Computed values

Compound & Space group & Case & Method & Remark & Result & measured \\
\hline
Ti4AlC2O & Amm2, No. 38 & - & HSE06 hybrid DFT & - & computed band gap 0.0 eV & - \\
MgMoO4 (magnesium molybdate) & Cmcm, No. 63 & neutral O interstitial, 36 atoms per supercell & DSH & - & computed widest gap near the Fermi level 6.949 eV; computed gap between filled and empty levels 6.949 eV & MgMoO4 (C2/m): optical gap 4.97 eV (the energy at which the edge's Urbach tails converge, from 100 to 500 K, by optical absorption, on a single crystal) \\
Na2AuCoO4 & Amm2, No. 38 & N on the O site (5-fold site), site fraction 1/16 & HSE06 hybrid DFT & not the ground state & computed widest gap near the Fermi level 2.873 eV; computed gap between filled and empty levels 2.873 eV; net spin moment of the cell 9 μB; largest spin moment on one atom 1.935 μB & - \\
Hf2Sn & I4/mmm, No. 139 & - & rev-vdW-DF2 & - & computed band gap 0.0 eV & - \\
Sr2CeO4 (distrontium cerate) & Pbam, No. 55 & (010) face, t_film = 15.4 Å & HSE06 hybrid DFT & - & computed smallest direct gap 4.120 eV & - \\
Hg2Zn3S3Te2 & Cm, No. 8 & - & Stillinger-Weber (force field) & - & volume 25 Å³/atom & - \\
antifluorite dicalcium stannide & - & Si on the Sn site, site fraction 1/8 & HSE06 hybrid DFT & - & computed widest gap near the Fermi level 0.947 eV; computed gap between filled and empty levels 0.947 eV & undoped Ca2Sn (Pnma): band gap 0.9 eV (298 K) \\
MgPt5Ga & P4/mmm, No. 123 & neutral Pt-site vacancy (12-fold site), 28 atoms per supercell & N12 & - & density of states within about 0.4 eV of the Fermi level 0.673 states/eV per atom & - \\
InGa3 & - & thin (100)-oriented layer, film thickness ca. 8 Å, Miller indices {110} in the underlying tetragonal lattice, Zn substitution at the outermost Ga positions & DFT (PBEsol) & doubtful & density of states within about 0.2 eV of the Fermi level 0.411 states/eV per atom & - \\
Ti2Pt2In & - & thin (100)-oriented layer, ≈7-Å-thick layer, indices in the ordered crystal's lattice basis & HSE06 hybrid DFT & - & computed band gap 0.0 eV & - \\
Cs2MnFeC6N6 & I4/mmm, No. 139 & B on the C site, site fraction 1/12 & DFT-LDA & - & density of states within about 0.4 eV of the Fermi level 0.246 states/eV per atom; spin polarisation near the Fermi level -94.47 %; net spin moment of the cell 3 μB; largest spin moment on one atom 1.442 μB & - \\
Mg6Ga5Al & Immm, No. 71 & - & HSE06 hybrid DFT & doubtful: it includes the strain energy of another functional's geometry & formation energy -0.1 eV/atom & - \\
FrLuS2 & - & (11-20) film, about 8 Å thick (on the ordered crystal's own axes), with Cs for the outermost Fr & HISS & - & computed smallest direct gap 3.693 eV & - \\
HfPdGe & P63mc & As substituting for Ge, 1 in 12 & r²SCAN+SOC & - & density of states within about 0.4 eV of the Fermi level 0.264 states/eV per atom & - \\
Zr2VFe3 & P63/mmc, No. 194 & - & r2SCAN meta-GGA & doubtful & magnetic moment 0.6 μB/atom & - \\
Hf2RuAl3 & R-3m, No. 166 & neutral Al antisite on the Hf site, 24-atom supercell, referenced to the pure elements & DFT (PBEsol) & - & formation energy 0.8 eV & - \\
Sn2Ge3Si7 & Pm, No. 6 & neutral Si-site vacancy (site 4 of 7), 24 atoms per supercell & SCAN & - & computed gap between filled and empty levels 0.000 eV & - \\
LaPdIn4Ga2 & P4/mmm, No. 123 & Mg on the In site, site fraction 1/16 & r2SCAN meta-GGA & - & substitution energy -0.4 eV & - \\
CuSe2 (copper diselenide) & - & thin (10-10)-oriented layer, slab thickness of about 10 Å & HSE06 hybrid DFT & - & work function 5.4 eV & - \\
BaPt4Si4 & - & (100) film, about 13 Å thick (on the ordered crystal's own axes), with Pd for the outermost Pt & DFT (PBEsol) & - & mean distance to the nearest neighbour 2.486 Å; height between the outermost atoms 11.35 Å; distance from a replaced site to the nearest atom of the rest of the film 2.329 Å & - \\
CoAg2Cu3(10-10) slab & P-3m1, No. 164 & t_film = 9.2 Å & HSE06 hybrid DFT & doubtful: the cells may be in different spin or electronic states, so their differences needn't come from the stated change & density of states within about 0.2 eV of the Fermi level 0.273 states/eV per atom; spin polarisation near the Fermi level -2.19 %; largest spin moment on one atom 2.190 μB & - \\
CuAl8 & I4/mmm, No. 139 & - & PET-OMAD-S (machine-learned potential) & - & lowest optical phonon at the zone centre (negative if imaginary) 79.95 cm⁻¹ & - \\
Cu9GaAl2 & P4/mmm, No. 123 & Si on the Al site, site fraction 1/8 & DFT (PBEsol) & - & substitution energy 0.4 eV & - \\
BaPdGeSi2(100) slab & I4mm, No. 107 & t_film = 4.4 Å & HSE12s & doubtful & density of states within about 0.2 eV of the Fermi level 0.417 states/eV per atom & - \\
HfTa7C8 & P2/m & neutral Ta vacancy (site 1 of 5), 32-atom cell & OFR2 & - & density of states within about 0.4 eV of the Fermi level 0.289 states/eV per atom & - \\
HfTi4MoN6(100) slab & C2/m, No. 12 & t_film = 9.1 Å & HSE06 hybrid DFT & doubtful: it includes the strain energy of another functional's geometry & surface energy 2.5 J/m2 & - \\
CaScAu4 & P4/mmm, No. 123 & - & WC & doubtful: it includes the strain energy of another functional's geometry & formation energy -0.7 eV/atom & - \\
Ba3Au4 & R-3, No. 148 & Pt on the Au site (site 1 of 3), site fraction 1/16 & DFT (PBEsol) & - & substitution energy -0.2 eV & - \\
RuCo2Ni2Al5 & Amm2, No. 38 & - & r2SCAN meta-GGA & - & volume 12 Å³/atom & - \\
GdCrO3 & Pnma & - & DFT (PBEsol) & not the ground state & volume 11 Å³/atom & volume 11.13 Å³/atom (diffraction) \\
Cr3CoTe8 & C2/m, No. 12 & free-standing 2D crystal, layer count 1 & r2SCAN meta-GGA & - & work function 5.4 eV & - \\
Sn2Ge2STe3 & Pm, No. 6 & - & r²SCAN+rVV10 & - & lattice constant a 4.686 Å; lattice constant b 4.148 Å; lattice constant c 11.68 Å; density 5.835 g/cm³; mean distance to the nearest neighbour 2.672 Å; mean distance from S to its nearest neighbour 2.367 Å & - \\